According to TASK, MgSrO4 (C2/m) (at a pressure of 12 GPa) has a CBM effective mass of 0.97 m0.

At the hybrid DFT (HSE06) level, BaMgSeSO8 (R3) (at 5 GPa) shows a lattice parameter a of 4.888 angstrom, a lattice parameter c of 21.55 angstrom, a mass density of 4.476 g/cm³, an average nearest-neighbor distance of 1.698 angstrom, a shortest Se nearest-neighbour distance of 1.630 angstrom and a longest Se–X distance (X = first-shell neighbor) of 1.643 angstrom.

At the DFT-PBEsol level, Mg2InVO6 (R3) shows a total (electronic + ionic) dielectric constant of 18.3.

At the GW (G0W0 from PBEsol) level, Ag6Si2O7 (P2/c) (+1.5% uniaxial strain along [010]) shows a computed bandgap energy of 1.09 eV.

According to DFT-PBEsol, post-perovskite Fe2O3 (Cmcm) (-2.4% biaxial strain in the (001) plane, other dimensions held) has a near-Fermi-level density of states (DOS, window half-width ≈ 0.2 eV) of 0.781 states/eV per atom, a near-EF spin polarization of -76.66 % and a highest spin magnetic moment among all atomic sites of 3.683 μ_B. When unstrained Fe2O3 (α, corundum, R-3c) is measured, the ordered moment is 5 μB (for Fe, approximate, neutron diffraction).

At the DFT (r2SCAN) level, high-pressure clinoenstatite (MgSiO3) shows an average volume per atom of 10.0 Å³ per atom. When MgSiO3 (Pbca) is measured, the volume is 10.43 Å³/atom (diffraction).

At the DFT (LDA) level, HfWMn4 (F-43m) (remark: doubtful: it includes the strain energy of another functional's geometry) shows an E_form of -0.16 eV/atom.

According to r2SCAN+rVV10, Y2Zr2Rh3 (R-3m) has a computed bandgap energy of 0.00 eV.

According to hybrid DFT (HSE06), CoNi5In2 (I4/mmm) (remark: doubtful: it relaxed to a cell whose proportions differ from the given one's by over 8%) has an average volume per atom of 13.2 Å³ per atom.

According to MACE-MPA-0 (machine-learned potential), Ba3SSe2 (P-3m1) has a B0 of 43 GPa.

According to BEEF-vdW, V2Pd (Cmcm) has an average volume per atom of 14.1 Å³ per atom.

According to hybrid DFT (HSE06), KYbSe2 (P63/mmc) (remark: 4f levels left out) has a computed minimum direct band gap of 3.720 eV and a hole effective mass mh* harmonically averaged over directions of 0.483 m0.

According to DFT-PBEsol, KLaIn2Cl6 (R3) has an E_form of -1.67 eV/atom.

According to hybrid DFT (HSE06), thortveitite (Sc2Si2O7) (at a pressure of 10 GPa) has a computed bandgap energy of 6.62 eV.

According to AM05, Ca2ZnSn (Fm-3m) has an average volume per atom of 25.8 Å³ per atom.

At the PET-OMat-S+D3(BJ) (machine-learned potential) level, C3Se8 (P-1) (remark: without LO-TO splitting) shows a highest optical phonon frequency at Γ of 1398 1/cm.